Calculated properties

Compound; Space group; Case; Method; Remark; Volume [Å³/atom]; measured
GaInP2; P3m1; P3m1 order with 25% unlike pairs; PET-MAD-S 1.6 (machine-learned potential); -; 23.0; -
Al2YSi2; P-3m1; at 4 GPa; DFT-PBEsol; -; 18.8; Al2YSi2 (P-3m1) at ambient pressure: volume = 20.06 Å³/atom (diffraction)
NiAs-type BeTe; -; -; DFT-PBE; -; 19.3; -
CsCl-type PdLi; Pm-3m; -; DFT (LDA); -; 12.1; volume = 13.31 Å³/atom (diffraction)
Cs2AgYBr6; P4/mmm; P4/mmm order with 33% unlike pairs; PET-OMAD-S (machine-learned potential); -; 35.5; -
Ni5B3O9F; Cm; -; PBE+U; -; 9.8; -
rhombohedral FeBiO3; -; at 2.5 GPa; SevenNet-l3i5 (machine-learned potential); -; 11.9; FeBiO3 (R3c) at ambient pressure: volume = 12.36 Å³/atom (296 K, diffraction)
orthorhombic MgSiN2; -; +1% biaxial strain in the (010) plane; DFT-PBEsol; -; 10.8; -
NbBPb2; R3m; -; DFT-PBEsol; -; 20.7; -
CuBO2; P21/c; -; SevenNet-l3i5 (machine-learned potential); doubtful: it relaxed to a cell whose proportions differ from the given one's by over 8%; 12.1; -
GaP; R-3m; -0.5% biaxial strain in the (11-20) plane; DFT-r2SCAN; -; 20.2; unstrained GaP (F-43m): volume = 20.24 Å³/atom (diffraction)
Al2MnTe4; Fmm2; -2.4% biaxial strain in the (001) plane; MACE-MPA-0 (machine-learned potential); -; 31.6; -
GeGa2Se2Te2; I-4m2; -; DFT-PBEsol; -; 24.0; -
Ba2BiTaO6; R-3; -1% biaxial strain in the (0001) plane; PET-MAD-S 1.6 (machine-learned potential); -; 15.6; -
Mg2Cd3S4Se; R3m; -; DFT-PBE; -; 25.6; -
BiGaMg10; C2; -; PBE+D3(BJ); -; 21.7; -
SnGeC14; P-4m2; +0.5% biaxial strain in the (001) plane; DFT (LDA); -; 7.3; -
ZnCd2MgS4; Pm; -1.2% biaxial strain in the (001) plane; DFT-PBEsol; -; 22.5; -
TaB; Fm-3m; -; DFT-PBE; -; 12.2; TaB (Cmcm): volume = 11.21 Å³/atom (diffraction)
Sn5CuO6; P4mm; -; DFT (LDA); -; 16.0; -
WMoS2Se2; P3m1; -1% biaxial strain in the (0001) plane; PET-OMat-S+D3(BJ) (machine-learned potential); -; 18.4; -
NbMoSe2Te2; P-6m2; -; optB88-vdW; -; 25.1; -
BeB12C2; R-3m; -; DFT-PBEsol; -; 7.4; -
zinc-blende SiGe; F-43m; -; MS2; -; 21.4; -